DFT results

Q: What does GGA-PBEsol give for a freestanding sheet of SnSeTe (constrained to the MoSeTe lattice) (remark: doubtful)?
A: The workfunction is 5.69 eV.

Task: estimate the PBE+U result for sodium silver nickel oxide (Na13AgNi2O9) (space group #143).
Answer: maximum site-projected spin moment 1.780 μB

Task: estimate the PET-OMAD-S+D3(BJ) (machine-learned potential) result for indium gallium aluminum arsenide (In3Ga2AlAs6) (space group #115).
Answer: E_form -0.20 eV per atom

Task: estimate the GGA-PBEsol result for PbZrO3 (space group Pm-3m) (at 5 GPa) (remark: without LO-TO splitting).
Answer: highest optical phonon frequency at Γ 583 1/cm

Q: What does GGA-PBEsol give for VRuSi (space group F-43m)?
A: The E_form is -0.25 eV per atom.

Q: What does GGA-PBEsol give for hexagonal gallium mononitride (under 9 GPa pressure)?
A: The ⟨ε_∞⟩ is 5.777, the static refractive index n(0) averaged over directions is 2.404 and the linear birefringence (e-ray index minus o-ray index) is 0.037.
In experiments on GaN (hexagonal, P63mc) at ambient pressure, the electronic permittivity is 5.35 (298 K). In experiments on GaN (wurtzite, P63mc) at ambient pressure, the refractive index is 2.33 (visible range).

Task: estimate the GGA-PBEsol result for indium monoantimonide (space group #123) (constrained to the BiSb lattice) (remark: doubtful).
Answer: ⟨v_F⟩ 10.01 10⁵ m/s

Task: estimate the PET-MAD-S 1.6 (machine-learned potential) result for Na2CuBiF6 (space group P4/mmm).
Answer: V/N 17.1 Å³ per atom

Q: What does PET-OMAD-S (machine-learned potential) give for ZrW3Si4 (space group Pmm2) (+1% uniaxial strain along [010])?
A: The elastic strain energy is 0.671 meV per atom and the uniaxial stress (tension positive) is 0.785 GPa.

Q: What does GGA-PBEsol give for B2NAs (space group #8) (constrained to the B2NP lattice)?
A: The calculated band gap is 0.00 eV.

Task: estimate the GFN1-xTB (tight binding) result for 4H-carborundum ((11-20) biaxial strain, ε = +0.8%).
Answer: V/N 11.4 Å³ per atom
Experimentally, unstrained SiC (R3m) has a volume of 10.33 Å³/atom (diffraction).

Q: What does GGA-PBEsol give for Ga3AlP2Sb2 (space group #38)?
A: The calculated band gap is 0.24 eV.

Q: What does AM05 give for titanium tantalum silicide (TiTaSi4) (space group #22)?
A: The density of states within about 0.2 eV of the Fermi energy is 0.260 states/eV per atom.

Task: estimate the optB88-vdW result for W3TaSe6Te2 (space group #187).
Answer: calculated band gap 0.00 eV

Q: What does GGA-PBEsol give for L12 LaSn3 (space group Pm-3m)?
A: The E_form is -0.65 eV per atom.
In the lab, it shows a formation enthalpy of -253.6 kJ/mol.

Q: What does SCAN give for L10 MnPd (space group #123) (+4.5% shear deformation between [100] and [001])?
A: The density of states within about 0.4 eV of the Fermi energy is 0.336 states/eV per atom and the maximum site-projected spin moment is 4.121 μB.
When unstrained MnPd (CuAuI type, P4/mmm) is measured, the ordered moment is 4.4 μB (for Mn, 298 K, neutron diffraction).

Task: estimate the HSE06@PBE result for CsKF2 (space group P4/mmm).
Answer: calculated direct band gap 7.074 eV

Task: estimate the PBE+U result for intermetallic EuCuAl4 (space group #63).
Answer: V/N 18.8 Å³ per atom

Task: estimate the BLYP result for face-centered cubic platinum.
Answer: density of states within about 0.2 eV of the Fermi energy 2.064 states/eV per atom, ⟨v_F⟩ 3.646 10⁵ m/s, isotropic shear modulus μ (Hill approximation) 31.86 GPa, Young's modulus (Voigt–Reuss–Hill average) 90.62 GPa, C11 222.6 GPa and C12 179.8 GPa
As measured, it has a shear modulus of 60.9 GPa (fcc, 298 K, annealed), a Young's modulus of 173 GPa (fcc, 293 K), a C11 of 347 GPa (cubic, single crystal, 298 K) and a C12 of 251 GPa (fcc).

Task: estimate the SevenNet-l3i5 (machine-learned potential) result for Mg2PtPd (space group Fm-3m) (-1% uniaxial strain along [111]).
Answer: V/N 16.0 Å³ per atom

Task: estimate the LDA+U result for trimanganese tellurate (space group #148) ((11-20) biaxial strain, ε = -2.25%) (remark: not the ground state).
Answer: maximum site-projected spin moment 4.494 μB

Task: estimate the GGA-PBE result for lithium magnesium antimonide (Li2MgSb) (space group #123) (constrained to the Li2MgBi lattice).
Answer: density of states within about 0.2 eV of the Fermi energy 0.232 states/eV per atom, ⟨v_F⟩ 8.010 10⁵ m/s, isotropic shear modulus μ (Hill approximation) 24.37 GPa, Young's modulus (Voigt–Reuss–Hill average) 55.53 GPa, C11 72.27 GPa and C12 2.53 GPa

Task: estimate the GGA-PBE result for cobalt zinc telluride (CoZn2Te3) (space group #44) (constrained to the MnZn2Te3 lattice).
Answer: mean nearest-neighbor separation 2.662 Å and average nearest-neighbor distance at the 4-coordinate Co site 2.635 Å

Q: What does DFT-LDA give for Sn4C3Ge (space group #156)?
A: The V/N is 17.7 Å³ per atom.